First-principles data

rSCAN gives ordered Ge₀.₃₁₂₅Si₀.₆₈₇₅ (space group Pm, no. 6) (-2% biaxial strain in the (010) plane) (remark: doubtful: the gap is so narrow that the bands may be crossed or inverted) a calculated smallest direct gap of 0.097 eV.

PET-OMat-S (machine-learned potential) predicts that VMnZn (space group Ama2, no. 40) has a formation energy of 0.09 eV/atom.

DFT-r2SCAN predicts that MgSc₂O₄ (space group Fd3̄m, no. 227) has a hole mass (harmonic mean over directions) of 1.186 m_e.

GW (G0W0@PBEsol) gives PbSiC₂ (space group P3m1, no. 156) (-3% biaxial strain in the (0001) plane, other dimensions held) a calculated smallest direct gap of 1.059 eV.

DFT-PBE predicts that Pb₃Ge₇ (space group Cm, no. 8) has a density of states within about 0.2 eV of the Fermi level of 0.121 states/eV per atom.

AM05 predicts that ordered BaZr₀.₅Ti₀.₅O₃ (space group P4/mmm, no. 123) (-1.6% biaxial strain in the (110) plane) has a calculated band gap of 2.10 eV. Experiment gives unstrained BaZr0.5Ti0.5O3 (alloy, Pm-3m) a band gap of 3.3 eV (diffuse reflectance).

MACE-MPA-0+D3(BJ) (machine-learned potential) predicts that SnS2 (space group I-42d) has a volume of 26.2 Å³/atom.

DFT-PBEsol gives CSi₅N₈ (space group I4̄, no. 82) a mean electron effective mass of 0.55 m_e.

DFT-PBE predicts that MoGeSi (space group Pnma, no. 62) (-1.2% biaxial strain in the (001) plane) has a density of states within about 0.4 eV of the Fermi level of 0.119 states/eV per atom.

DFT-r2SCAN predicts that NiCu₂ (space group Immm, no. 71) has a formation energy of 0.04 eV/atom.

DFT-PBEsol gives ordered In₀.₂₅Ga₀.₇₅P (space group P4̄m2, no. 115) (on the lattice of InGa3As4) a bulk modulus of 45 GPa.

DFT-PBEsol predicts that ordered LiBeAs₀.₅Sb₀.₅ (space group P6̄m2, no. 187) has a calculated smallest direct gap of 1.379 eV.

DFT-PBE gives GaAlSb2 (space group P-4m2) a hole mass (harmonic mean over directions) of 0.098 m_e.

PBE+D3(BJ) gives ordered Rb₀.₅K₀.₅H₂N (space group Pm, no. 6) (+0.75% uniaxial strain along [100]) a mean electron effective mass of 0.41 m_e.

DFT-PBE gives ordered Sn₀.₁₂₅Si₀.₈₇₅ (space group Pm, no. 6) (-1.5% biaxial strain in the (001) plane) an energy relative to the unstrained cell of 4.602 meV/atom and a mean in-plane stress, positive in tension of -2.276 GPa.

DFT-PBE gives a 2D sheet of TaSnS₄ (+3% biaxial strain in its plane) a density of states within about 0.2 eV of the Fermi level of 0.392 states/eV per atom, an energy relative to the unstrained cell of 14.65 meV/atom and a mean in-plane stress, positive in tension of 2.044 N/m.